DFT results

Crystal, Space group, System, Method, Remark, Result, observed
cubic Laves phase CaAl2, -, -, r²SCAN, -, net magnetization 0.0 Bohr magnetons per atom, -
orthorhombic titanium germanide Ti2Ge(110) surface, Pnma, -, r²SCAN, -, γ_surf 1.9 J/m^2, -
triclinic calcium hafnium oxide CaHf15O31, P1, -, r2SCAN+rVV10, -, volume per atom 12 Å^3/atom, -
hexagonal Th-Rh-Sn compound ThRhSn, P-62m, -, LDA, -, volume per atom 21 Å^3/atom, -
tetragonal terbium palladium antimonide Tb5Pd2Sb, I4/mcm, -, r²SCAN, -, shear elastic modulus 23 GPa; tensile modulus 63 GPa, -
tetragonal calcium aluminum oxide Ca12Al14O33, I-4, -, r²SCAN, -, heat of formation -3.3 eV/atom, Ca12Al14O33 (I-43d): formation enthalpy -19374 kJ/mol (298 K)
trigonal iron aluminum germanide Fe4AlGe, P3m1, spin-unpolarized, r²SCAN, -, volumetric mass density 8.15 g/cc; cohesive energy Ec 4.03 eV/atom; DOS at the Fermi level 1.49 per eV per atom, -
cubic Ru-Sn compound RuSn, Pm-3m, -, r²SCAN, -, shear elastic modulus 70 GPa; tensile modulus 186 GPa, -
tetragonal Ca16SnGe15N32, I-4, -, r2SCANh, -, calculated electronic band gap Eg with SOC included 3.90 eV; volumetric mass density 4.51 g/cc; energy above the convex hull of competing phases 15 meV per atom, -
WC-type NbN, -, Si interstitial (Si_i), r²SCAN, -, Si binding energy (one added atom) -8.57 eV; partial atomic volume of a single added Si atom 14.8 Å³; ΔM_tot of the cell on adding one Si atom 0.00 Bohr magnetons, -
orthorhombic Ag2PbSe2S, Cmc21, -, HSE06, without spin-orbit coupling, calculated Eg 0.1 eV, -
orthorhombic yttrium selenide Y3Se2(201) surface, Pnma, -, r²SCAN, -, γ_surf 0.8 J/m^2, -
Zn2TiO4, P4322, -, HSE06, -, calculated Eg 4.2 eV, "Zn2TiO4 (cubic inverse spinel, Fd-3m): optical gap 3.56 eV (direct Tauc plot, phase assigned within multiphase powder, diffuse reflectance Tauc plot)"
cubic bismuth tin oxide Bi12SnO20, I23, Pb substitutional on Bi (Pb_Bi), "r2SCAN, against HSE06's band edges", -, position of the defect's donor level below E_CBM 2.50 eV; defect acceptor level above the valence band edge 1.01 eV; deepest defect level measured from the nearest band edge 1.01 eV, -
hexagonal barium aluminum oxide BaAl2O4, P6322, -, r²SCAN, -, volumetric mass density 4.07 g/cc; energy above the convex hull of competing phases -20 meV per atom; cohesive energy Ec 6.26 eV/atom, BaAl2O4 (P63): density 3.99 g/cm³
tetragonal sodium calcium arsenide NaCaAs, P4/nmm, -, HSE06, -, calculated Eg (direct) 1.92 eV; calculated electronic band gap Eg with SOC included 1.70 eV, -
Li8Ta7MoO24, Cm, -, r²SCAN, -, shear elastic modulus 71 GPa; tensile modulus 164 GPa, -
Li3Ni4Ga2, P-3m1, -, r²SCAN, -, minimum site-exchange energy of two unlike atoms 0.22 eV, -
hexagonal YHSe, P-6m2, -, r²SCAN, -, net magnetization 0.0 Bohr magnetons per atom, -
monoclinic sodium hafnium telluride Na2Hf3Te6(130) surface, C2/m, -, r2SCAN+rVV10, -, work function φ 4.0 eV, -
triclinic La4WSi5O18, P1, -, r²SCAN, -, volume per atom 14 Å^3/atom, -
TlSe-type TlInSe2, -, -, HSE06, -, volume per atom 29 Å^3/atom, volume 27.77 Å³/atom (diffraction)
trigonal ordered MoTe0.5Se1.5(0001) surface, P3m1, -, r2SCAN+rVV10, edges about 0.4 eV deeper on a face of like energy, electron affinity at the semilocal level 4.00 eV; semilocal IP 4.60 eV, -
cubic copper magnesium oxide Cu6MgO8(111) surface, Fm-3m, -, r²SCAN, -, ΔE_H* (r2SCAN) -1.64 eV; r²SCAN adsorption energy of CH3 -0.35 eV; atomic hydrogen adsorption energy minus CH3 adsorption energy from the r²SCAN meta-GGA -1.30 eV, -
hexagonal zirconium sulfide Zr2S, P63/mmc, -, r²SCAN, -, elongation of the equilibrium crystal habit 1; degree of flatness of the equilibrium particle shape 1.09; area fraction of the dominant facet family in the Wulff shape 22 %; average surface energy of the equilibrium crystal shape 1.692 J/m^2; formation energy ΔEf for a 5 nm crystallite -0.959 eV/atom; Wadell sphericity of the Wulff polyhedron 0.96, -
trigonal barium niobium oxide Ba5Nb4O15(0001) surface, P-3m1, atoms: as cut, r2SCAN+rVV10, -, semilocal IP 4.16 eV; electron affinity at the semilocal level 0.97 eV, -
PbMn7O12, Im-3, -, r²SCAN, -, volume per atom 10 Å^3/atom, -
eta-Nb3Fe3N, Fd-3m, -, r²SCAN, -, net magnetization 1.0 Bohr magnetons per atom, -
trigonal technetium iron silicide TcFeSi, P3m1, -, r²SCAN, -, largest site-resolved magnetic moment 2.74 Bohr magnetons; magnetization 0.00 T; Fermi-level spin polarization magnitude 0.00 %; FM stabilisation energy against the most favourable competing order -26 meV per magnetic atom, -
rhombohedral cadmium indium selenide Cd2In2Se5, R3m, -, r2SCAN+rVV10, -, volumetric mass density 5.66 g/cc; energy above the convex hull of competing phases 79 meV per atom; cohesive energy Ec 3.02 eV/atom; DOS at the Fermi level 0.03 per eV per atom, -
rhombohedral LaOF, R-3m, -, r2SCAN+rVV10, -, ε_STH − ε_VBM 1.97 eV; self-trapped hole (STH) binding energy 0.56 eV, -
orthorhombic scandium tin oxide ScSn7O16(010) surface, Immm, -, r²SCAN, -, γ_surf 1.1 J/m^2, -